orthorhombic HfMnW (space group Imma) / SevenNet-0 (machine-learned potential) / incompressibility: 164 GPa
Au / DFT-LDA / incompressibility: 195 GPa [experimental value: bulk modulus = 167 GPa (fcc, ultrasonic)]
tetragonal GaAlSb₂ (space group P4̄m2) / RPBE / incompressibility: 44 GPa
monoclinic Pt₂PdNiGe₄ (space group Pm) / PET-OMat-S (machine-learned potential) / incompressibility: 130 GPa
Sn2Si4CGe5 (space group P1) / GFN1-xTB (tight binding) / incompressibility: 78 GPa
trigonal HgZn₃O₄ (space group P3m1) / SevenNet-0 (machine-learned potential) / incompressibility: 114 GPa
ZrTeO4 (space group Cmmm) / GGA-PBEsol / incompressibility: 180 GPa
rock-salt SnS (space group Fm3̄m) / GGA-PBEsol / incompressibility: 62 GPa [experimental value: SnS (alpha): bulk modulus = 36.6 GPa]
monoclinic Ge₃C (space group C2/m) / PET-OMat-S (machine-learned potential) / incompressibility: 92 GPa
wurtzite SiGe (space group P6₃mc), starting from the wurtzite structure / PET-MAD-S 1.6 (machine-learned potential) / incompressibility: 80 GPa
rhombohedral AlF₃ / optB88-vdW / incompressibility: 44 GPa [experimental value: bulk modulus = 53.06 GPa (powder, 295 K, diamond-anvil X-ray diffraction)]
cubic CaMg₄Y (space group F4̄3m) / MACE-MPA-0 (machine-learned potential) / incompressibility: 35 GPa
tetragonal Cd₃SSe₂ (space group I4̄m2) / Stillinger-Weber (force field) / incompressibility: 56 GPa
tetragonal MnFeNi₆ (space group P4/mmm) / MEAM (force field) / incompressibility: 180 GPa
cubic perovskite BaZrO₃ / MACE-MPA-0+D3(BJ) (machine-learned potential) / incompressibility: 156 GPa
monoclinic AgCuAsS₃ (space group Cc) / MACE-MPA-0 (machine-learned potential) / incompressibility: 45 GPa